First-principles data

| compound | symmetry | case | method | volume [Å³/atom] | experiment |
|---|---|---|---|---|---|
| LiBe2SiGe | P4/nmm | - | MACE-MPA-0 (machine-learned potential) | 14.3 | - |
| ScAsO4 | I-4, #82 | - | revPBE+D3(BJ)-ATM | 20.4 | - |
| zinc-blende AlAs | F-43m | at 4 GPa | PBE+D4 | 21.7 | AlAs (F-43m) at ambient pressure: volume 22.67 Å³/atom (diffraction) |
| zincblende SiGe | - | biaxially strained by -1.5% in the (001) plane | PBEsol | 20.8 | - |